Simulation summary

Crystal, Space group, System, Theory, Remark, Result, measured
ZnBe₂Se₃(010) surface, Cc, film 11.3 angstroms in thickness, GGA-PBEsol, -, IP 5.80 eV, -
Ba3Pd2Ge4, C2/m, -, r²SCAN, -, cell length a 12.68 Å; unit-cell edge length b 4.227 Å; length of lattice vector c 9.166 Å; D_calc 6.214 g/cc; average nearest-neighbour interatomic distance 2.815 Å; lattice angle β of the conventional cell 95.25 °, -
Ni₂UAs₂(100) surface, P4/nmm, film 8.3 angstroms in thickness, GGA-PBEsol, -, electronic DOS in a window of about ±0.2 eV centered on the Fermi energy 1.692 states/eV per atom; spin polarisation in the vicinity of the Fermi level 71.19 %; maximum local spin moment 1.962 μ_B, -
V₆HfGe₆, P6/mmm, "tungsten at the vanadium position, substituted fraction x = 1/18", MACE-MPA-0 (machine-learned potential), -, substitutional energy 1.01 eV, -
Zr2In, C2/m, "(001) surface, 6.9 Å film", r²SCAN, -, surface energy per unit area 1.47 J/m^2, -
ordered CdS₀.₂₅Se₀.₇₅, C2/m, "neutral selenium vacancy (site 1 of 2), periodic cell with 32 atoms", r²SCAN+D3(BJ)-ATM, -, electronic DOS in a window of about ±0.4 eV centered on the Fermi energy 0.110 states/eV per atom, -
Ni₃Pt₂Co₂, R3m, -, SevenNet-l3i5 (machine-learned potential), -, bulk elastic modulus 204 GPa, -
PbBa₂Br₃I₃, P-62m, -, HSE, -, computed E_gap 3.77 eV, -
Cr₃Zr₂Si, P6₃/mmc, -, optB86b-vdW, -, electronic DOS in a window of about ±0.4 eV centered on the Fermi energy 0.917 states/eV per atom, -
Zr3IrRhAuZn3, P3, "neutral Zn vacancy, 27-atom cell, from the pure elements", r²SCAN+SOC, doubtful: it includes the strain energy of another functional's geometry, formation energy 1.74 eV, -
Pd₂PtCo₃, -, "(100)-oriented slab, around 11 Å in thickness, indices relative to the ordered structure's axes", r²SCAN, -, total magnetic moment per atom 1.16 μ_B/atom, -
TaOI₂, C2/m, "2D sheet, 2-layer-thick film", r²SCAN+D3(BJ), -, IP 5.24 eV, -
PtSn₄S₁₀, C2/m, -, SevenNet-0+D3(BJ) (machine-learned potential), -, volume per atom 21.4 Å³/atom, -
Mo₂TiSe₆, P3m1, "neutral selenium vacancy (site 3 of 6), 36-atom supercell, referenced to the pure elements", r²SCAN, doubtful: it includes the strain energy of another functional's geometry, formation energy 3.22 eV, -
CaFeSbO5, C2/c, "neutral Fe vacancy, 32-atom cell", PBEsol+U, -, net spin magnetisation per cell 6 μ_B; maximum local spin moment 4.135 μ_B, -
CoPt2Cu2, R-3m, "(10-11) surface, 4.6 Å film", GGA-PBEsol, -, surface energy per unit area 2.10 J/m^2, -
NiYLa₂(110) surface, P4mm, film 9.8 angstroms in thickness, vdW-DF, doubtful, electronic DOS in a window of about ±0.2 eV centered on the Fermi energy 1.141 states/eV per atom, -
Hg₆SSe₅, P1, "phosphorus at the selenium position (site 5 of 5), substituted fraction x = 1/10", r²SCAN, -, substitutional energy 1.33 eV, -
AlPdPt, Pnma, "neutral platinum-on-palladium antisite defect, periodic cell with 24 atoms", SCAN, -, electronic DOS in a window of about ±0.4 eV centered on the Fermi energy 0.331 states/eV per atom, -
chalcopyrite zinc tin arsenide, I-42d, "scandium at the tin position, substituted fraction x = 1/10", HSE, -, computed maximum bandgap in the neighbourhood of the Fermi energy 0.898 eV; computed energy separation between the highest filled and lowest empty states 0.000 eV, undoped ZnSnAs2 (I-42d): band gap 0.59 eV (single crystal)
BaPt2Ga2, P4/nmm, "neutral Pt vacancy (5-fold site), 30-atom cell, from the pure elements", r²SCAN+SOC, doubtful: it includes the strain energy of another functional's geometry, formation energy 1.95 eV, -
MoTaSe₃Te, Cm, "2D sheet, 2-layer-thick film", LDA, -, electronic DOS in a window of about ±0.2 eV centered on the Fermi energy 0.323 states/eV per atom, -
SRO (SrRuO₃), R-3c, "neutral oxygen vacancy, periodic cell with 30 atoms", HSEsol, -, net spin magnetisation per cell 12 μ_B; maximum local spin moment 1.292 μ_B, -
Zn₄In₂Ca, I4/mmm, -, PET-MAD-S 1.6 (machine-learned potential), -, volume per atom 20.2 Å³/atom, -
RhWNb₁₄, Cmmm, -, WC, -, electronic DOS in a window of about ±0.4 eV centered on the Fermi energy 1.084 states/eV per atom, -
lutetium pyrosilicate (Lu₂Si₂O₇), C2/m, -, SevenNet-0 (machine-learned potential), -, bulk elastic modulus 148 GPa, -
InAgMg₂S₄, Cm, "neutral magnesium vacancy (site 2 of 2), 32-atom supercell, referenced to the pure elements", r²SCAN+D3(BJ)-ATM, doubtful: it includes the strain energy of another functional's geometry, formation energy 5.33 eV, -
Ga₃B₁₅P₁₆O₂, Cm, near configuration, GGA-PBEsol, "doubtful: the cells may differ in a second way, such as a distortion that only some of them made, so their differences needn't come from the stated change", energy of the pair relative to the two isolated defects -1.581 eV, -
Rh₉Ta₂Pu, P-3m1, -, HSE, -, electronic DOS in a window of about ±0.4 eV centered on the Fermi energy 0.541 states/eV per atom; spin polarisation in the vicinity of the Fermi level 17.40 %; maximum local spin moment 4.330 μ_B, -
ordered In₀.₂₅Ga₀.₂₅Al₀.₅N, Pm, "neutral nitrogen vacancy (site 1 of 8), periodic cell with 32 atoms", r²SCAN+D4, "doubtful: the moment doesn't fit the electron count, so bands are partly filled on this k-mesh", net spin magnetisation per cell 0.878 μ_B; maximum local spin moment 0.052 μ_B, -
IrRuO₄, I4₁md, -, MACE-MPA-0 (machine-learned potential), -, volume per atom 11.0 Å³/atom, -
Co₆WNb, P-6m2, -, HSE03, -, electronic DOS in a window of about ±0.4 eV centered on the Fermi energy 0.603 states/eV per atom, -